cubic perovskite SnHfO3 by GGA-PBEsol (remark: without LO-TO splitting) → highest-frequency Γ mode without LO–TO splitting 594 cm^-1
Al4NPAs2 (I-4, no. 82) by MACE-MPA-0+D3(BJ) (machine-learned potential) (remark: without LO-TO splitting) → highest-frequency Γ mode without LO–TO splitting 558 cm^-1
ordered PtSi0.25Ge0.75 (Pm, no. 6) by PET-MAD-S 1.6 (machine-learned potential) (remark: without LO-TO splitting) → highest-frequency Γ mode without LO–TO splitting 348 cm^-1
TiIrCo2 (P4/mmm) by LDA (remark: without LO-TO splitting) → highest-frequency Γ mode without LO–TO splitting 275 cm^-1
B4 magnesium sulfide, under biaxial strain of +1.6% in the (0001) plane by GGA-PBEsol (remark: without LO-TO splitting) → highest-frequency Γ mode without LO–TO splitting 331 cm^-1; vs measured: unstrained MgS (Fm-3m): highest zone-centre phonon 240 cm⁻¹ (infrared spectroscopy)
sodium hydride (Fm-3m, no. 225), under biaxial strain of +1% in the (001) plane by GGA-PBEsol (remark: without LO-TO splitting) → highest-frequency Γ mode without LO–TO splitting 544 cm^-1; vs measured: unstrained NaH (Fm-3m): highest zone-centre phonon 500.3 cm⁻¹ (powder, zone-centre TO phonon)
3C-SiC (F-43m), +3% uniaxial strain along [110], other dimensions held by GFN1-xTB (tight binding) (remark: without LO-TO splitting) → highest-frequency Γ mode without LO–TO splitting 674 cm^-1; vs measured: unstrained SiC (3C (zinc blende), F-43m): highest zone-centre phonon 797.5 cm⁻¹ (292 K, FTIR reflectance)
KNbCl6 (F-43m), +2.4% biaxial strain in the (001) plane, other dimensions held by PBE+D3(BJ) (remark: without LO-TO splitting) → highest-frequency Γ mode without LO–TO splitting 357 cm^-1